1. Sr5Sb4O15 (space group P-3m1, trigonal): r2SCAN meta-GGA volume per atom 13.3 Å^3/atom
2. TiAuCu2 (space group Fm-3m, cubic): vdW-DF-cx volume per atom 13.9 Å^3/atom
3. MgScS2 (space group R-3m, rhombohedral): r2SCAN+D3(BJ)-ATM volume per atom 17.4 Å^3/atom
4. Ba2Cu2O3 (space group P-1, triclinic): r2SCAN meta-GGA volume per atom 21.1 Å^3/atom
5. MgZnSe2 (space group Pmn21): SevenNet-0 (machine-learned potential) volume per atom 25.3 Å^3/atom
6. zinc-blende scandium nitride: optB86b-vdW volume per atom 14.4 Å^3/atom [experiment: ScN (Fm-3m): volume = 11.46 Å³/atom (diffraction)]
7. Ni6TiSiGe3 (space group P-6m2, hexagonal): HSE06 hybrid DFT volume per atom 12.4 Å^3/atom
8. Hf2TiN (space group Immm): PET-MAD-S 1.6 (machine-learned potential) volume per atom 16.2 Å^3/atom